| crystal | symmetry | system | method | calculated electronic band gap [eV] | observed |
|---|---|---|---|---|---|
| RuGe | P6/mmm | on the lattice of FeGe | WC | 0.00 | unstrained RuGe (B20 cubic, P213): band gap 0.15 eV (ceramic, electrical resistivity) |